DFT (r2SCAN) run on monoclinic CdNb₂O₆ (space group C2/m) finished: frequency of the lowest Γ-point optical mode (negative values denote imaginary frequencies) = 89.26 cm⁻¹
DFT-PBEsol run on orthorhombic Ca₂MgSbBi (space group Cmc2₁) (remark: doubtful: the gap is so narrow that the bands may be crossed or inverted) finished: computed direct band gap = 0.421 eV
DFT (r2SCAN) run on tetragonal Pb₃Ga₂O₆ (space group I4/mmm) finished: computed E_gap = 1.91 eV
DFT-PBEsol run on hexagonal Sc₃Pd₂Mg₃Si (space group P-62m) finished: formation energy = -0.52 eV/atom
r2SCAN-L run on Au2AgGa (space group I4/mmm), on the lattice of Pt2AgGa (remark: doubtful) finished: mean Fermi speed = 11.73 10⁵ m/s
TASK run on rhombohedral ZnAlPS (space group R3m) finished: conduction-band effective mass = 0.37 m0
DFT (r2SCAN) run on orthorhombic Hf₃Au₆Zn₂Ga (space group Immm), cell parameters taken from Hf₃Rh₆Zn₂Ga finished: density of states within about 0.4 eV of the Fermi energy = 0.265 states/eV per atom
DFT (LDA) run on tetragonal CoNi₂Cu (space group P4/mmm) finished: net spin moment = 0.65 Bohr magnetons per atom
DFT-PBEsol run on AgTi5 (space group P-6m2) finished: direction-averaged ω_p = 2.824 eV, in-plane Drude plasma frequency = 3.350 eV, Drude plasma energy ħω_p along the c axis = 1.216 eV, ρ × λ (directional average) = 15.29 10⁻¹⁶ Ω m², bulk resistivity × MFP, basal plane = 10.93 10⁻¹⁶ Ω m²
hybrid DFT (HSE06) run on RaAuSeF (space group P4/nmm), -1.5% biaxial strain in the (110) plane finished: ε_zz (z normal to the (110) plane) = 2.017 %
PET-OMat-S (machine-learned potential) run on half-Heusler VRuSb (space group F-43m) finished: Voigt–Reuss–Hill shear modulus = 38.08 GPa, Hill-averaged Young's modulus = 105.6 GPa, elastic stiffness constant C11 = 214.7 GPa, elastic stiffness constant C12 = 126.0 GPa, elastic stiffness constant C44 = 34.39 GPa, Voigt-Reuss-Hill Poisson ratio ν_VRH = 0.387
DFT-PBEsol run on Ba2YSbO6 (space group R-3) finished: static k value = 26.0 [observed: Ba2YSbO6 (cubic, Fm-3m): static permittivity = 25]
r2SCAN+SOC run on Ge5SSe2Te2 (space group I4mm) finished: directionally averaged hole effective mass (harmonic mean) = 0.085 m0
AM05 run on Cs3NaMoWO8 (space group P3m1) finished: formation energy = -2.30 eV/atom
evGW0@r2SCAN run on trigonal Ga₂AlPAs₂ (space group P3m1) finished: computed direct band gap = 2.244 eV
DFT-PBEsol run on Ga2AsSb (space group P3m1), +2.4% uniaxial strain along [11-20], other dimensions held finished: frequency of the lowest Γ-point optical mode (negative values denote imaginary frequencies) = 36.81 cm⁻¹
hybrid DFT (HSE06) run on CaSiSeO6 (space group P312), on the lattice of CaGeSeO6 (remark: without LO-TO splitting) finished: highest phonon wavenumber at q = 0 (without LO–TO splitting) = 777 cm⁻¹
HISS run on Nb2Cr (space group I4/mcm) finished: average volume per atom = 16.2 Å^3/atom
r2SCAN-L run on orthorhombic HfTa₂WC₄ (space group Pmm2) finished: density of states within about 0.2 eV of the Fermi energy = 0.312 states/eV per atom
PET-MAD-S 1.6 (machine-learned potential) run on trigonal InB₃N₂As₂ (space group P3m1) finished: elastic stiffness constant C11 = -128.6 GPa, elastic stiffness constant C12 = 476.6 GPa, elastic stiffness constant C13 = 51.87 GPa, elastic stiffness constant C33 = 403.5 GPa, elastic stiffness constant C44 = 34.71 GPa
HISS run on monoclinic Ga₂Al₄N₅As (space group Cm) finished: average volume per atom = 12.1 Å^3/atom
rVV10 run on trigonal CrGa₂S₄ (space group P-3m1), +1.5% equibiaxial strain in (0001), other strain components zero finished: net spin moment = 0.50 Bohr magnetons per atom
OFR2 run on orthorhombic ReIr₅ (space group Cmmm), +3% equibiaxial strain in (001), other strain components zero finished: computed E_gap = 0.00 eV
r2SCAN+D3(BJ)-ATM run on α-Sr₂VO₄ (space group I4/mmm), (100) in-plane biaxial strain of +2.4% finished: average volume per atom = 13.4 Å^3/atom [observed: unstrained Sr2VO4 (I4/mmm): volume = 13.22 Å³/atom (diffraction)]
r2SCAN+D3(BJ) run on orthorhombic KTe (space group Pbam), (001) in-plane biaxial strain of -0.8% finished: ΔE vs. the undeformed cell = 0.510 meV atom⁻¹, average in-plane normal stress (+ tensile, − compressive) = -0.299 GPa
r2SCAN+rVV10 run on monoclinic WSnPtS₆ (space group Cm) (remark: without LO-TO splitting) finished: highest phonon wavenumber at q = 0 (without LO–TO splitting) = 373 cm⁻¹
DFT-PBEsol run on tetragonal VN (space group I4₁md) finished: frequency of the lowest Γ-point optical mode (negative values denote imaginary frequencies) = 303.8 cm⁻¹
PET-OMAD-S+D3(BJ) (machine-learned potential) run on trigonal Sr₃Ti₂ZrO₉ (space group P-3m1), (0001) in-plane biaxial strain of +1.2% finished: average volume per atom = 12.4 Å^3/atom
hybrid DFT (HSE06) run on MgB2SeS3 (space group Cm), +0.75% biaxial strain in the (100) plane finished: computed E_gap = 2.80 eV
hybrid DFT (HSE06) run on orthorhombic Ba₃TaN₃ (space group Cmcm) finished: computed E_gap = 1.11 eV
evGW@r2SCAN run on half-Heusler ZrPdSn, (111) in-plane biaxial strain of +1% finished: computed E_gap = 0.74 eV
PET-MAD-S 1.6 (machine-learned potential) run on MgTiCuZn (space group F-43m) finished: bulk modulus = 100 GPa